## gamma-Mg$_{2}$O$_{4}$Si, substitutional Sb impurity at the Mg site (SbMg), 1 in 16
HSE06 results
remark: doubtful
calculated max. energy gap near E$_{F}$: 1.779 eV
lab value: undoped Mg2O4Si (forsterite, Pnma): band gap = 8.8 eV (298 K, approximate value)

## Fr2NaTlF6 (Fm-3m), neutral Tl vacancy, 40-atom cell
HISS results
calculated max. energy gap near E$_{F}$: 5.975 eV
net magnetic moment of the simulation cell (spin only): 3 μ_B

## 3R β-CCuNS (R3m, No. 160), substitutional Se impurity at the Cu site (SeCu), 1 in 16
r2SCAN results
calculated max. energy gap near E$_{F}$: 2.397 eV
calculated occupied-unoccupied gap: 0.000 eV
lab value: CCuNS (β, R3m): optical gap = 3.6 eV (p-type, absorption edge at 345 nm, diffuse reflectance)

## alpha-As$_{2}$Se$_{3}$, substitutional Te impurity at the Se site (TeSe) (site 1 of 3), 1 in 24
DD-r²SCANH results
calculated max. energy gap near E$_{F}$: 1.902 eV
calculated occupied-unoccupied gap: 1.902 eV
lab value: undoped As2Se3 (P21/c): band gap = 1.85 eV

## F$_{2}$MgMn$_{2}$O$_{8}$P$_{2}$ (P1, No. 1), neutral vacant F site (VF) (next to 1 Mg and 1 Mn), 30-atom cell
HSE06 results
calculated max. energy gap near E$_{F}$: 2.208 eV
calculated occupied-unoccupied gap: 2.208 eV
net magnetic moment of the simulation cell (spin only): 17 μ_B
maximum site-projected spin moment: 4.247 μ_B

## Cd$_{3}$PbS$_{4}$ (Pm, No. 6), neutral Cd-on-Pb antisite (CdPb), 32-atom cell
DD-r²SCANH results
calculated max. energy gap near E$_{F}$: 2.365 eV
calculated occupied-unoccupied gap: 2.365 eV

## CaC2-type BaO$_{2}$, substitutional Be impurity at the O site (BeO), 1 in 32
SCAN+rVV10 results
calculated max. energy gap near E$_{F}$: 1.326 eV
calculated occupied-unoccupied gap: 1.235 eV

## RbLiCrO4 (P63)
GW (G0W0@HSE06) results
calculated max. energy gap near E$_{F}$: 6.378 eV
calculated occupied-unoccupied gap: 6.378 eV

## CdAt2, neutral At-on-Cd antisite in a sheet, 36-atom cell
HSE12 results
remark: doubtful
calculated max. energy gap near E$_{F}$: 1.348 eV

## BaBr$_{2}$H$_{4}$O$_{2}$ (C2/c, No. 15)
HSE06 results
calculated max. energy gap near E$_{F}$: 5.670 eV
calculated occupied-unoccupied gap: 5.670 eV

## In2AlP3 (C222), neutral P interstitial, 24-atom cell
r2SCAN results
calculated max. energy gap near E$_{F}$: 0.347 eV
calculated occupied-unoccupied gap: 0.000 eV

## β-NOTa, substitutional Al impurity at the Ta site (AlTa), 1 in 8
r2SCAN results
calculated max. energy gap near E$_{F}$: 1.849 eV
calculated occupied-unoccupied gap: 1.849 eV
lab value: undoped NOTa (P21/c): band gap = 2.5 eV (approximate value)

## CdHgSSe (P3m1), neutral Hg vacancy (next to 3 S and 1 Se), 36-atom cell
r²SCAN+D4 results
calculated max. energy gap near E$_{F}$: 0.506 eV
calculated occupied-unoccupied gap: 0.000 eV

## InO$_{6}$Sr$_{2}$Ta (C2/m, No. 12)
HSEsol results
calculated max. energy gap near E$_{F}$: 5.607 eV
calculated occupied-unoccupied gap: 5.607 eV
lab value: InO6Sr2Ta (P21/c): band gap = 3.84 eV (powder, diffuse reflectance)

## MgO$_{3}$Si perovskite, substitutional Cd impurity at the Mg site (CdMg), 1 in 8
HSE06 results
calculated max. energy gap near E$_{F}$: 7.353 eV
calculated occupied-unoccupied gap: 7.353 eV
lab value: undoped MgO3Si (enstatite, Pbca): band gap = 8.8 eV (300 K, normal-incidence specular reflectance)

## cubic Hf$_{3}$N$_{4}$, substitutional Br impurity at the N site (BrN), 1 in 16
HSE06 results
calculated max. energy gap near E$_{F}$: 2.298 eV
calculated occupied-unoccupied gap: 0.000 eV
lab value: undoped Hf3N4 (cubic Th3P4 type, I-43d): band gap = 1.8 eV (nearly direct; spectroscopy combined with theory, soft X-ray spectroscopy)